r2SCAN meta-GGA gives Ba$_2$CaWO$_6$ (barium calcium tungsten oxide) (space group C2/m) a calculated band gap of 3.3 eV. In the lab, Ba2CaWO6 (I4/m) shows a band gap of 3.6 eV (powder, diffuse reflectance). PET-OMat-S (machine-learned potential) gives Ca1 In1 N1 (space group P4/nmm) a c$_{44}$ of 53.32 GPa, a Hill-averaged Poisson ratio of 0.233, a polycrystalline longitudinal sound velocity of 5.077 km s⁻¹, an isotropic aggregate V$_S$ of 2.996 km s⁻¹ and a Debye temperature from elastic constants of 372.0 K. DFT (PBEsol) predicts that P at the S position (P$_{S}$) (site 1 of 2) in Cu2 Ga2 S3 Te1 (space group C2) (1 in 12) has a calculated largest eigenvalue gap in the neighborhood of the Fermi level of 0.476 eV and a calculated gap between the highest occupied and lowest unoccupied levels of 0.000 eV. r²SCAN+SOC gives a neutral Ag-on-In antisite (Ag$_{In}$) in Ag1 Au1 Ca1 In1 (space group F-43m) (32-atom cell, from the pure elements) (remark: doubtful: it includes the strain energy of another functional's geometry) a defect formation enthalpy ΔH$_f$ of 0.6 eV. HSE06 hybrid DFT gives the (11-20) surface plane of Ba1 Fe1 O6 Os1 (space group P312) (10.2 Å film) (remark: doubtful) a maximum site-projected spin moment of 4.065 μB. optB88-vdW gives the (010) surface plane of Mo$_2$C (molybdenum hemicarbide) (space group Pnnm) (10.4 Å film) a workfunction of 3.3 eV. When Mo2C (phase not stated) is measured, the work function is 4.74 eV. OFR2 gives a neutral Hf-on-Sc antisite in ScHfN2 (space group R-3m) (28-atom cell) (remark: doubtful) a N(E) within ~0.4 eV of E$_F$ of 0.221 states/eV per atom. r²SCAN+rVV10 predicts that the (11-20) surface of SrFeO6I (space group P312) (7.8 Å film) (remark: not the ground state; doubtful: it includes the strain energy of another functional's geometry) has a γ$_{surf}$ of 1.1 J/m². r2SCAN meta-GGA gives the (10-10) surface plane of Au2 La1 Mg1 Zn2 (space group P-3m1) (3.9 Å film) a γ$_{surf}$ of 1.2 J/m². DFT (PBEsol) predicts that a neutral F vacancy in matlockite-type BaFCl (space group P4/nmm) (24-atom cell) has a net spin magnetisation per cell of 0.999 μB and a maximum site-projected spin moment of 0.032 μB. r2SCAN meta-GGA gives Bi4 Cd3 K4 Sr1 (space group I-42m) a density of 5.367 g cm⁻³, a ⟨d$_{NN}$⟩ of 3.258 angstrom, a length of lattice vector a of 7.232 angstrom, a cell parameter along the c axis of 16.77 angstrom, an average distance from Sr to its 4 nearest neighbors of 3.229 angstrom and an average distance from Cd to its 4 nearest neighbors of 3.096 angstrom. HISS predicts that O at the N position (O$_{N}$) (site 3 of 6) in C1 N6 Nb6 W1 (space group Cm) (1 in 12) has a N(E) within ~0.4 eV of E$_F$ of 0.068 states/eV per atom. HSEsol predicts that a neutral Cu vacancy in NbPdCu4 (space group F-43m) (24-atom cell) has a N(E) within ~0.4 eV of E$_F$ of 0.374 states/eV per atom. DFT (PBEsol) gives the (110) surface plane of Au3 Pd4 (space group Immm) (11.4 Å film) a workfunction of 5.5 eV. PET-OMAD-S+D3(BJ) (machine-learned potential) predicts that LaHCl2 (space group R3m) has a Voigt–Reuss–Hill shear modulus of 23.68 GPa, a VRH-averaged elastic modulus E of 59.65 GPa, a c$_{11}$ of 122.0 GPa, a c$_{12}$ of 20.98 GPa, a c$_{13}$ of 6.98 GPa and a c$_{33}$ of 73.22 GPa. CHGNet 0.3.0 (machine-learned potential) predicts that Co8Al7W (space group Cmmm) (middle pair) has a defect pairing energy (negative when pairing is favourable) of 0.029 eV.